First-principles data

The (110) surface of TiAg [P4/nmm] (4.0 Å film) was studied in r2SCAN, where its electron work function equals 3.89 eV.
A 2D form of WMoTe4 was studied in WC, where its electron work function equals 4.48 eV.
Within PBE, the CoNiSi4 (101) surface [P4/mmm] (9.2 Å film) is found to have an electron work function of 5.01 eV.
Within PBEsol, a (001) film of NiGe (about 9 Å thick, with Al for the outermost Ge) is found to have an electron work function of 4.08 eV.
Within PBEsol, the HgMgS2 (110) surface [P4/mmm] (10.7 Å film) is found to have an electron work function of 4.94 eV.
the TaGe2 (001) surface [Fddd] (11.1 Å film) was studied in PBE, where its electron work function equals 4.30 eV.
the PtSn4 (110) surface [Ccce] (8.4 Å film) was studied in r2SCAN+rVV10, where its electron work function equals 4.35 eV. As measured, PtSn4 (orthorhombic PtSn4, Ccce) has a work function of 4.7 eV (film, (010) face, photoemission secondary electron cut-off).
the CsCl-type LuAu (110) surface (14.8 Å film) was studied in r2SCAN, where its electron work function equals 3.61 eV.